Computed values

Task: estimate the r2SCAN+U+rVV10 result for CrTiO3 (Cc).
Answer: mass per unit volume 4.83 g/cm^3 and energy above the lowest-energy combination of other phases 22 meV/atom

Task: estimate the r2SCAN result for orthorhombic Hf2Zr2In (Cmmm, No. 65).
Answer: mass per unit volume 9.81 g/cm^3, atomisation energy per atom 5.46 eV/atom and electronic DOS g(E_F) 0.78 per eV per atom

Q: What does r2SCAN+U give for CaLaFeO4 (P4/nmm)?
A: The calculated energy band gap is 2.75 eV.

Q: What does rev-vdW-DF2 give for monoclinic TlBiSeBr2 (P21/m, No. 11)?
A: The calculated difference between the minimum direct gap and the fundamental band gap of the freestanding monolayer is 0.06 eV, the isolated-layer ionization energy IE (work function if metallic) is 6.51 eV, the vacuum potential step across an isolated monolayer is 0.00 eV, the calculated bandgap difference ΔE_g (isolated layer minus bulk crystal) is -0.07 eV and the isolated-layer net areal moment density m/A is 0 μB per nm².

Q: What does r2SCAN give for LiCuMn2N2 (Pm)?
A: The mass per unit volume is 5.26 g/cm^3, the energy above the lowest-energy combination of other phases is 286 meV/atom, the atomisation energy per atom is 3.81 eV/atom and the electronic DOS g(E_F) is 0.16 per eV per atom.

Q: What does r2SCAN give for orthorhombic Na2Se (Pnma, No. 62)?
A: The average volume per atom is 23.8 Å^3/atom.
Experiment gives Na2Se (Fm-3m) a volume of 26.31 Å³/atom (diffraction).

Task: estimate the HSE06 result for Y2S3 (Pnma).
Answer: calculated energy band gap 1.42 eV
In the lab, Y2S3 (monoclinic, P21/m) shows a band gap of 2.58 eV.

Q: What does r2SCAN give for hexagonal Mn4PbBi3 (P63/mmc, No. 194)?
A: The mass per unit volume is 9.11 g/cm^3, the energy above the lowest-energy combination of other phases is 31 meV/atom, the atomisation energy per atom is 2.83 eV/atom and the electronic DOS g(E_F) is 0.32 per eV per atom.